{"formula": "2H-zinc selenide(10-10) surface", "case": "6.9 Å slab", "xc": "HSE06@PBE", "E_vac − E_CBM [eV]": 3.43, "experiment": "ZnSe (F-43m): electron affinity 4.09 eV (approximate value)"}
{"formula": "NiPdSi(110) surface", "sg": "F-43m", "case": "9.8 Å slab", "xc": "DFT-PBEsol", "remark": "doubtful: it includes the strain energy of another functional's geometry", "surface energy per unit area [J/m^2]": 1.53}
{"formula": "FeB-type titanium monosilicide", "xc": "rev-vdW-DF2", "D(E) averaged from about 0.2 eV below to about 0.2 eV above EF [states/eV per atom]": 0.302}
{"formula": "HfSSe", "sg": "P3m1", "case": "two-dimensional structure, 3 layers thick", "xc": "PBE+D3(BJ)", "calculated electronic band gap [eV]": 0.60}
{"formula": "ordered Hf₀.₇₅Zr₀.₂₅S₀.₂₅Se₁.₇₅", "sg": "Cm", "case": "two-dimensional structure, 2 layers thick", "xc": "PET-MAD-S 1.6+D3(BJ) (machine-learned potential)", "cleavage energy Ecl [J/m^2]": 0.34}
{"formula": "ordered Zr₀.₅Ti₀.₅S₃", "sg": "Pm", "case": "two-dimensional structure, 2 layers thick", "xc": "PBE+D3(BJ)", "calculated electronic band gap [eV]": 0.40}
{"formula": "LiCa₃", "sg": "Pm-3m", "xc": "DFT-PBEsol", "density ρ [g/cm3]": 1.462, "nearest-neighbor distance averaged over all atoms [angstrom]": 3.710, "lattice parameter a [angstrom]": 5.247, "avg. distance from Ca to its 12 NNs [angstrom]": 3.710, "avg. distance from Li to its 12 NNs [angstrom]": 3.710}
{"formula": "In₄S₃", "sg": "Pnnm", "xc": "DFT (LDA)", "density ρ [g/cm3]": 5.525, "nearest-neighbor distance averaged over all atoms [angstrom]": 2.569, "lattice parameter a [angstrom]": 11.89, "b [angstrom]": 14.49, "cell parameter along the c axis [angstrom]": 3.875, "avg. distance from S to its 3 NNs [angstrom]": 2.582}
{"formula": "B₃N₂P", "sg": "P3m1", "case": "neutral vacancy on the P sublattice, 24-site supercell", "xc": "DFT-PBE", "D(E) averaged from about 0.4 eV below to about 0.4 eV above EF [states/eV per atom]": 0.136}
{"formula": "CoNiSi4", "sg": "P4/mmm", "case": "neutral Co-on-Ni antisite, 24-atom cell, from the pure elements", "xc": "DFT-PBE", "remark": "doubtful: it includes the strain energy of another functional's geometry", "E_f [eV]": -0.12}
{"formula": "NaCl-type barium sulfide", "case": "La atom occupying a Ba lattice site, 6.25% La-doped", "xc": "DFT-r2SCAN", "remark": "doubtful", "total magnetization of the cell [μ_B]": 0.151, "largest atomic spin magnetic moment [μ_B]": 0.012}
{"formula": "ordered SnSe₁.₂₅S₀.₇₅", "sg": "Cm", "case": "two-dimensional structure, 2 layers thick", "xc": "PBE+D3(BJ)", "remark": "doubtful", "ionization potential (IP) [eV]": 6.07}
{"formula": "WN", "sg": "P63mc", "case": "(10-10) surface, 5.0 Å film", "xc": "DFT-PBE", "electron work function [eV]": 4.94, "experiment": "WN (phase not stated): work function 5 eV (capacitor top electrode material)"}
{"formula": "Ag3AsS3", "sg": "R3c", "case": "Sb substituting for As, 1 in 4", "xc": "DFT-PBE", "remark": "doubtful: it includes the strain energy of another functional's geometry", "substitution energy E_sub [eV]": -0.24}
{"formula": "aluminum arsenide (AlAs)", "case": "(001)-cut slab, approximately 8 Å thick, with Ga on the outermost Al sites", "xc": "DFT-PBE", "D(E) averaged from about 0.2 eV below to about 0.2 eV above EF [states/eV per atom]": 0.453}
{"formula": "Sc₅In₂N₇", "sg": "R-3m", "case": "Ti atom occupying a Sc lattice site (site 1 of 3), 20% Ti-doped", "xc": "DFT-PBE", "remark": "doubtful", "total magnetization of the cell [μ_B]": 0.111, "largest atomic spin magnetic moment [μ_B]": 0.059}
{"formula": "magnesium orthosilicate (Mg₂SiO₄)", "sg": "Fd-3m", "case": "neutral vacancy on the Mg sublattice, 56-site supercell", "xc": "DFT-PBE", "calculated largest energy gap near the Fermi level [eV]": 4.565, "calculated HOMO-LUMO gap [eV]": 0.000, "experiment": "undoped Mg2SiO4 (forsterite, Pnma): band gap 8.7 eV (300 K, normal-incidence specular reflectance)"}
{"formula": "NaCl-type thallium iodide", "xc": "DFT-PBE", "lattice parameter a [angstrom]": 7.116}
{"formula": "rock-salt titanium carbide(001) surface", "sg": "Fm-3m", "case": "17.2 Å slab", "xc": "DFT-PBEsol", "electron work function [eV]": 4.57, "experiment": "work function 3.8 eV ((001) face, experiment quoted from Oshima et al.)"}
{"formula": "In2Ga3As5", "sg": "Cm", "xc": "MACE-MPA-0+D3(BJ) (machine-learned potential)", "lowest Γ-point phonon frequency excluding acoustic modes (imaginary reported as negative) [cm-1]": 49.26}
{"formula": "Cd3Zn3Se2Te4", "sg": "P3m1", "case": "neutral Te interstitial, 36-atom cell", "xc": "DFT-PBEsol", "maximum host-atom displacement [angstrom]": 0.811}
{"formula": "ordered Al₀.₅Ga₀.₅B₂N₃", "sg": "Pm", "case": "Ge atom occupying a B lattice site (site 1 of 4), 1 out of 8", "xc": "DFT (LDA)", "calculated largest energy gap near the Fermi level [eV]": 1.384, "calculated HOMO-LUMO gap [eV]": 0.000}
{"formula": "C54-titanium disilicide", "case": "neutral vacancy on the Si sublattice, 36-site supercell", "xc": "DFT-PBEsol", "D(E) averaged from about 0.4 eV below to about 0.4 eV above EF [states/eV per atom]": 0.448}
{"formula": "Sc₂Sb₄Se₆Te₃", "sg": "P1", "xc": "HSEsol", "calculated largest energy gap near the Fermi level [eV]": 1.041, "calculated HOMO-LUMO gap [eV]": 1.041}